{"formula": "hexagonal hafnium diboride", "xc": "anisotropic Eliashberg theory in r2SCAN", "superconducting transition temperature from anisotropic Eliashberg theory with the r2SCAN functional [K]": 0.0}
{"formula": "CdNi2O4", "sg": "I41/amd", "case": "start: HSE06", "xc": "G0W0@HSE06", "E_g (G0W0/HSE06) [eV]": 1.86, "G0W0/HSE06 lowest spin-allowed direct bandgap [eV]": 2.28, "spin splitting of the conduction band edge (HSE06+G0W0) [eV]": 0.51, "valence band edge spin splitting (HSE06+G0W0) [eV]": 0.82}
{"formula": "Gd7Ti8O26", "sg": "P1", "xc": "derived from displacements and Berry phases for the dielectric response (r2SCAN+U)", "mean polar phonon frequency [cm⁻¹]": 127}
{"formula": "TiSn2O4", "sg": "P4_2/mbc", "xc": "r2SCANh", "calculated E_g [eV]": 1.9, "measured": "band gap = 1.5 eV (powder, surface photovoltage spectroscopy)"}